| Formula | Space group | System | lab value | Theory | Remark | Result |
|---|---|---|---|---|---|---|
| Se3O4 | P3121 | - | - | DFT (r2SCAN) | - | density 3.59 g/cm³; energy above competing phases 83 meV/atom; cohesive energy 3.23 eV/atom |
| CoCu2GaSb2 | I2_12_12_1 | - | - | r2SCAN+rVV10 | - | density 8.12 g/cm³; energy above competing phases 165 meV/atom; cohesive energy 3.62 eV/atom; states at Fermi level 0.48 per eV per atom |
| CoCrCl6 | R3 | - | - | r2SCAN+U+rVV10 | - | density 3.17 g/cm³; energy above competing phases 47 meV/atom |
| Li4Sc3Zr7Co8Cu3Sn6Sb4 | Cm | - | - | DFT (r2SCAN) | - | bulk modulus 123 GPa |
| Ba3NTe | Imma | (013) surface plane | - | DFT (r2SCAN) | - | work function 2.7 eV |
| Sc4BiAs3 | Pm-3m | interstitial H | - | r2SCAN+rVV10 | - | binding energy of one added H atom -0.95 eV; volume that one added H atom takes up 2.2 Å³; change of the cell's net moment with one H atom added 0.00 μB |
| Ni5Pd3 | P4/mmm | - | - | DFT (r2SCAN) | the magnetic order is undecided | largest atomic moment 0.89 μB; magnetisation 0.53 T; size of the spin polarisation at Fermi level 69 %; lead of parallel spins over the best other order 2 meV per magnetic atom |
| Ni3Al2Si3 | R3m | - | - | DFT (r2SCAN) | - | density 5.05 g/cm³; energy above competing phases 21 meV/atom; cohesive energy 4.90 eV/atom; states at Fermi level 0.18 per eV per atom |
| Cs2RbCuWTeS4 | P2_1/m | - | - | DFT (PBEsol) | - | mean surface energy of the equilibrium shape 0.12 J/m²; share of the equilibrium shape on its main form of face 30 %; elongation of the equilibrium shape 1.02 |
| Ni5Cu2Zn6 | I-43m | (110) surface, no spin | - | DFT (r2SCAN) | - | surface energy 1.6 J/m² |
| Sc2TeSe2 | Immm | - | - | DD-RSH-CAM with spin-orbit coupling | - | theoretical band gap 1.4 eV |
| Sr2AgSF3 | P4/nmm | - | - | DFT (r2SCAN) | - | bulk modulus 68 GPa |
| HgZn3S4 | I-42m | - | - | hybrid DFT (HSE06) | - | theoretical band gap 2.4 eV |
| Ga3Al5Sb8 | P-4 | (101) surface plane | - | r2SCAN+rVV10 | - | surface energy 0.9 J/m² |
| InSe | Pnnm | - | InSe (phase not stated): band gap 1.19 eV (single crystal, 293 K) | hybrid DFT (HSE06) | - | theoretical band gap 1.2 eV |
| Sc12Co2OsSnSi2 | Immm | - | - | DFT (r2SCAN) | the magnetic order is undecided | magnetic moment 0.0 μB per atom |
| Sc5Ni2Sn | I4/mcm | - | - | DFT (r2SCAN) | - | density 4.76 g/cm³; energy above competing phases 31 meV/atom; cohesive energy 4.56 eV/atom; states at Fermi level 1.04 per eV per atom |
| Hf4C2N | C2/m | point defect V_N⁰, N-rich | - | DFT (r2SCAN) | - | formation energy 3.2 eV |
| BaTiTeO6 | Pnma | - | - | DFT (r2SCAN) | - | magnetic moment 0.0 μB per atom |
| CoSc2O4 | Fd-3m | gap: HSE06, wavelength: 589, thickness: 500 | - | r2SCAN+U with independent particles and HSE06's gap, at long wavelengths | - | long-wave refractive index by independent particles 1.97; long-wave birefringence by independent particles 0.001 |
| Sc3Hf4N8 | R-3m | - | - | DFT (r2SCAN) | - | density 8.98 g/cm³; energy above competing phases 109 meV/atom; cohesive energy 6.99 eV/atom; states at Fermi level 0.08 per eV per atom |
| half-Heusler ScPdSb | F-43m | - | band gap 0.23 eV | hybrid DFT (HSE06) | - | theoretical least direct gap 1.42 eV; theoretical band gap with spin-orbit coupling 0.39 eV |
| As2SeS2 | P2_1/c | - | - | r2SCAN+rVV10 | no self-trapped carrier was found | hole self-trapping energy 0.00 eV |
| BeHgGe2As4 | I-4 | - | - | hybrid DFT (HSE06) | - | theoretical band gap 0.9 eV |